DFT results

Task: estimate the LDA result for Ni3Sn2Sb2 (C2/m).
Answer: volume 17.3 Å³/atom

Q: What does LDA give for orthorhombic tridymite (SiO2) (C2221)?
A: The volume is 12.9 Å³/atom.
Experiment gives it a volume of 15.08 Å³/atom (diffraction).

Q: What does PBEsol give for ordered Zr0.5Ti0.5N (P-6m2)?
A: The volume is 10.6 Å³/atom.

Task: estimate the SevenNet-l3i5 (machine-learned potential) result for AgInTe2 chalcopyrite.
Answer: volume 35.1 Å³/atom
Experiment gives it a volume of 33.02 Å³/atom (diffraction).

Task: estimate the PET-OMat-S (machine-learned potential) result for zinc-blende HgTe.
Answer: volume 37.1 Å³/atom
In the lab, it shows a volume of 33.70 Å³/atom (diffraction).

Task: estimate the PET-OMAD-S (machine-learned potential) result for CSi2 (Cm).
Answer: volume 13.3 Å³/atom

Q: What does r2SCAN give for K3NaTe2O8 (P-3m1)?
A: The volume is 17.3 Å³/atom.

Q: What does PET-OMat-S (machine-learned potential) give for ordered KI0.75Cl0.25 (Im-3m)?
A: The volume is 38.3 Å³/atom.

Q: What does PBE+D3(BJ) give for BiSbSe2Te (R3m)?
A: The volume is 28.8 Å³/atom.

Task: estimate the PBEsol result for Ga2BAs3 (Cmc21).
Answer: volume 19.3 Å³/atom

Task: estimate the revTPSS result for PdPtGe (Pm).
Answer: volume 15.0 Å³/atom

Task: estimate the SevenNet-l3i5+D3(BJ) (machine-learned potential) result for ordered Mg0.75Zn0.25F2 (Immm).
Answer: volume 11.3 Å³/atom

Task: estimate the PBEsol result for W2CO (P3m1).
Answer: volume 12.0 Å³/atom

Q: What does RPBE give for chalcopyrite CuInTe2?
A: The volume is 33.5 Å³/atom.
Experimentally, CuInTe2 (I-42d) has a volume of 29.33 Å³/atom (diffraction).

Q: What does PBE give for Rb2SiF6 (Fm-3m)?
A: The volume is 17.9 Å³/atom.

Q: What does MACE-MPA-0 (machine-learned potential) give for VMo4 (Fmmm)?
A: The volume is 15.3 Å³/atom.

Task: estimate the PET-OMAD-S (machine-learned potential) result for B2 MgAu (Pm-3m).
Answer: volume 17.2 Å³/atom
Experimentally, it has a volume of 17.31 Å³/atom (diffraction).

Q: What does PBE give for PdGe (P213)?
A: The volume is 16.2 Å³/atom.
When PdGe (Pnma) is measured, the volume is 15.75 Å³/atom (diffraction).

Task: estimate the MACE-MPA-0 (machine-learned potential) result for Cu4TiS4 (I-42m).
Answer: volume 17.5 Å³/atom

Task: estimate the r2SCAN result for ThOS (P4/nmm).
Answer: volume 17.9 Å³/atom
As measured, it has a volume of 17.62 Å³/atom (100 K, diffraction).

Task: estimate the MACE-MPA-0 (machine-learned potential) result for In2GeSiO7 (Cm).
Answer: volume 12.9 Å³/atom

Task: estimate the rVV10 result for BiInI2Br4 (P1).
Answer: volume 36.2 Å³/atom

Task: estimate the PBEsol result for NbVN2 (P3m1).
Answer: volume 11.6 Å³/atom

Q: What does PBEsol give for Hf5ScFeSb2 (Amm2)?
A: The volume is 20.1 Å³/atom.